Calculations on Mg2ZnS3 [No. 164] (at the lattice parameters of Mg2ZnSe3) with SCAN+rVV10 yield a calculated smallest direct gap of 2.333 eV.

Calculations on Zn3TeS2 [No. 24] with optB88-vdW yield a calculated smallest direct gap of 0.702 eV.

Calculations on ordered SrTe0.25Se0.75 [No. 166] with N12 yield a calculated smallest direct gap of 2.201 eV.

With DFT-HSE06, we obtain for Mg2Zn4S3Te3 [No. 156] a calculated smallest direct gap of 1.394 eV.

With DFT-HSE06, we obtain for 4H-ZnS (+1% axial strain in the [0001] direction) a calculated smallest direct gap of 3.235 eV, an energy relative to the unstrained cell of 1.193 meV/atom and a uniaxial stress, positive in tension of 1.171 GPa. Experiment gives unstrained ZnS (4H, P63mc) a band gap of 3.85 eV.

With DFT-HSE06, we obtain for ordered In0.4Ga0.4Al0.2As [No. 44] a calculated smallest direct gap of 1.023 eV.

Calculations on AlHBr [No. 12] (at the lattice parameters of InHBr) with DFT-HSE06 yield a calculated smallest direct gap of 2.325 eV.

With PBEsol+D3(BJ), we obtain for monoclinic BaCO3 [No. 11] a calculated smallest direct gap of 4.523 eV.

With DFT-PBEsol, we obtain for Na2ThAs2 [P-3m1] a calculated smallest direct gap of 1.470 eV.

With DFT-HSE06, we obtain for Mg2ZrO4 [No. 12] a calculated smallest direct gap of 5.609 eV.

With DFT-HSE06, we obtain for wurtzite BeO [No. 186] (+6.75% [1-100]/[11-20] shear strain) a calculated smallest direct gap of 9.371 eV. Experimentally, unstrained BeO (wurtzite, P63mc) has a band gap of 10.59 eV.

Calculations on Be4SeO7 [No. 216] (at the lattice parameters of Be4TeO7) with GW (G0W0@HSE06) yield a calculated smallest direct gap of 2.712 eV.

Calculations on Al2BP2As [P3m1] with HSEsol yield a calculated smallest direct gap of 2.031 eV.

Calculations on ordered Cs0.5K0.5MgSb0.25As0.75 [No. 107] ((001) plane strained biaxially by +1.5%) with DFT-HSE06 yield a calculated smallest direct gap of 1.671 eV, an energy relative to the unstrained cell of 2.212 meV/atom and a mean in-plane stress, positive in tension of 0.748 GPa.

With DFT (LDA), we obtain for ordered GaAs0.25P0.25Sb0.5 [No. 82] a calculated smallest direct gap of 0.522 eV.

With DFT-r2SCAN, we obtain for half-Heusler LiZnP (under biaxial strain of -3% in the (111) plane, other dimensions fixed) a calculated smallest direct gap of 2.373 eV.

Calculations on ZnTe [No. 181] (+2.25% [0001]/[1-100] shear strain) with DFT-HSE06 yield a calculated smallest direct gap of 1.274 eV, an energy relative to the unstrained cell of 1.245 meV/atom and a shear stress of 0.678 GPa. When unstrained ZnTe (F-43m) is measured, the band gap is 2.26 eV (298 K).

With evGW@r2SCAN, we obtain for Na2YBiTe4 [No. 10] ((100) plane strained biaxially by +1%) a calculated smallest direct gap of 2.382 eV.

Calculations on Li2BiSbSe4 [No. 10] (at the lattice parameters of Li2BiSbS4) with r2SCAN+D3(BJ) yield a calculated smallest direct gap of 0.852 eV.

With DFT-HSE06, we obtain for BaMgZrSe4 [No. 125] ((001) plane strained biaxially by +1.6%) a calculated smallest direct gap of 3.447 eV, an energy relative to the unstrained cell of 2.504 meV/atom and a mean in-plane stress, positive in tension of 0.745 GPa.

Calculations on CaSnCl4 [No. 12] (at the lattice parameters of CaSnBr4) with rVV10 yield a calculated smallest direct gap of 3.061 eV.

With HSE06+D3(BJ), we obtain for 2H-WSe2 [P63/mmc] (-0.5% uniaxial strain along [11-20]) a calculated smallest direct gap of 1.969 eV. In experiments on WSe2 (P63/mmc), the smallest direct gap is 1.69 eV (as the energy of the A exciton, extrapolated to 0 K, by reflectance contrast spectroscopy, on a flake 20 nm thick).

With MN12-L, we obtain for ZrIrSb [No. 216] ((001) plane strained biaxially by -2.4%) a calculated smallest direct gap of 2.163 eV. When unstrained ZrIrSb (F-43m) is measured, the smallest direct gap is 1.9 eV (powder, diffuse reflectance).

Calculations on SbO2F [No. 9] with DD-RSH-CAM yield a calculated smallest direct gap of 4.113 eV.

Calculations on CsRb2InBr4 [No. 10] (+2.4% axial strain in the [010] direction) with DD-r2SCANH yield a calculated smallest direct gap of 5.501 eV.

With DFT-PBEsol, we obtain for Pb2ZnSn3Se6 [No. 12] (at the lattice parameters of Pb2CdSn3Se6) (remark: doubtful: the gap is so narrow that the bands may be crossed or inverted) a calculated smallest direct gap of 0.329 eV.

Calculations on Li2NbBiO6 [No. 148] with r2SCAN+D3(BJ)-ATM yield a calculated smallest direct gap of 2.218 eV.

With DFT-HSE06, we obtain for beta-GaN (+3.6% [110]/[001] shear strain) a calculated smallest direct gap of 2.865 eV. As measured, unstrained GaN (zincblende, F-43m) has a band gap of 3.23 eV (298 K).

Calculations on Ga2AlB2As5 [No. 8] with MS-PBEl yield a calculated smallest direct gap of 0.766 eV.

With DFT-HSE06, we obtain for NbIrPb [F-43m] a calculated smallest direct gap of 1.908 eV and a hole mass (harmonic mean over directions) of 0.649 m_e.

With DD-r2SCANH, we obtain for K3PS3 [No. 160] a calculated smallest direct gap of 4.799 eV.

Calculations on AuAsCO [No. 11] with rVV10 yield a calculated smallest direct gap of 1.122 eV.